DFT results

According to r2SCAN, K3InNb2O8 [P-3m1, #164] has a calculated minimum direct energy gap of 4.940 eV.

At the LDA level, ZnAgRhH6 [F-43m, #216] shows a calculated minimum direct energy gap of 1.842 eV.

At the HSE06 level, SrMgO2 [P4/nmm, #129] shows a calculated band gap of 4.7 eV.

Measurements on unstrained Sb (amorphous) find a band gap of 0.1 eV. According to HSE12, A7 antimony ((11-20) in-plane biaxial strain of -0.5%) has a calculated band gap of 0.0 eV.

In the lab, CaN2 (I4/mmm) shows a bulk modulus of 89 GPa (298 K, synchrotron powder XRD in a diamond-anvil cell). At the r2SCAN level, calcium diazenide (CaN2) [I4/mmm, #139] shows a bulk modulus B of 93 GPa.

According to PET-OMat-S (machine-learned potential), CsNaMg2As2 [P4mm, #99] has an elastic stiffness constant C44 of 4.98 GPa, a Poisson's ratio ν_H in the Hill approximation of 0.268, a polycrystalline longitudinal sound velocity of 3.222 km/s, a polycrystalline transverse sound velocity of 1.814 km/s and a Debye temperature from elastic constants of 193.8 K.

According to HSE03, In3Sn2 [P-3m1, #164] has a calculated band gap of 0.0 eV.

At the r2SCAN level, SnCdSeTe [Pm] (on the lattice of SnGeSeTe) shows an electronic density of states near the Fermi level (within about 0.2 eV) of 0.166 states/eV per atom and an average Fermi velocity of 6.369 10⁵ m/s.

At the r2SCAN level, CsBaSbBr6 [P312, #149] shows an enthalpy of formation of -1.7 eV per atom.

At the r2SCAN level, Ac2Lu2Te5S [Cm] (-1.6% biaxial strain in the (010) plane) shows a mean atomic volume of 32 Å³ per atom.

According to MACE-MPA-0 (machine-learned potential), Ge2Sn5Si [Cmm2, #35] has a maximum zone-centre vibrational frequency of the computational cell of 289.9 cm^-1 and an alloy formation enthalpy from the Cmme parent compounds GeSi3 and GeSn3 of 47.31 meV/atom.

According to HSE06, K2PbBiSb [Ima2] has an alloy formation enthalpy from the Ibam parent compounds K2PbSb2 and K2PbBi2 of 1.031 meV/atom.

In the lab, CdCN2 (R-3m) shows a volume of 13.10 Å³/atom (diffraction). According to r2SCAN, cadmium cyanamide (CdCN2) [C2/m, #12] has a mean atomic volume of 13 Å³ per atom.

At the r2SCAN level, Ir2CuNiAl4 [C222, #21] shows an electronic density of states near the Fermi level (within about 0.2 eV) of 0.337 states/eV per atom.

According to optB88-vdW, CuIr3 [Cmmm] (-2.4% uniaxial strain along [100]) has an electronic density of states near the Fermi level (within about 0.2 eV) of 1.497 states/eV per atom, an average Fermi velocity of 3.358 10⁵ m/s, a ΔE vs. the undeformed cell of 8.300 meV/atom and a uniaxial stress (+ tensile, − compressive) of -8.426 GPa.

According to rMS-RPBEl, hafnium disulfide (HfS2) [Pca21, #29] has an enthalpy of formation of -1.3 eV per atom.

At the AM05 level, MgLu2Ag [Fm-3m, #225] shows an electronic density of states near the Fermi level (within about 0.2 eV) of 0.840 states/eV per atom and an average Fermi velocity of 3.775 10⁵ m/s.

According to HSE06, SrMgCuSi2 [I-4m2] has a lowest zone-center optical phonon frequency (negative if imaginary) of 110.4 cm^-1.

According to SCAN0, Mg2CdS3 [Cc] (on the lattice of Mg2ZnS3) has a calculated minimum direct energy gap of 4.940 eV.

At the PBEsol level, Sn4C5 [I4/m, #87] shows a bulk modulus B of 114 GPa.

At the PBEsol level, Ga2PAs [R-3m, #166] shows a mean atomic volume of 22 Å³ per atom.

Experimentally, unstrained InCuS2 (I-42d) has a highest zone-centre phonon of 328 cm⁻¹ (infrared spectroscopy). At the r2SCAN level, InCuS2 [P3m1] (on the lattice of YCuS2) (remark: without LO-TO splitting) shows an ω_max(Γ) of 336 cm^-1.

According to r2SCAN, BaMgAsH [P4/nmm, #129] has a lowest zone-center optical phonon frequency (negative if imaginary) of 69.70 cm^-1.

At the LDA level, BiAlO2S [P4mm] shows a mean atomic volume of 15 Å³ per atom.

At the r2SCAN level, Al3PAsSb [C222, #21] (-3% [010] uniaxial strain, lateral dimensions fixed) shows an average distance from each atom to its closest neighbor of 2.433 angstrom, a shortest Sb nearest-neighbour distance of 2.586 angstrom and a longest center-to-vertex distance in the Sb coordination polyhedron of 2.597 angstrom.

In experiments on LiNbO3 (R3c), the optical gap is 3.78 eV (ferroelectric, direct, optical absorption). According to HISS, ferroelectric lithium niobate [R3c, #161] has a calculated band gap of 5.9 eV.

According to PET-OMAD-S (machine-learned potential), Cu3Al [P63/mmc] has a mean atomic volume of 12 Å³ per atom.

According to PBEsol, Ti3Si2 [P4/mbm] has a mean atomic volume of 15 Å³ per atom.

According to PBEsol, NbAuAl [P-6m2, #187] has an enthalpy of formation of -0.3 eV per atom.

According to PBEsol, NaMgAsO4 [I-4] has an enthalpy of formation of -2.0 eV per atom.

According to PBEsol, TaIr2Ni [P4/mmm] has a lowest zone-center optical phonon frequency (negative if imaginary) of 118.2 cm^-1.

At the optB86b-vdW level, CoPtGe [F-43m] (on the lattice of RhPtGe) shows an electronic density of states near the Fermi level (within about 0.2 eV) of 0.692 states/eV per atom, an average Fermi velocity of 4.326 10⁵ m/s and a largest atomic spin magnetic moment of 0.000 μ_B.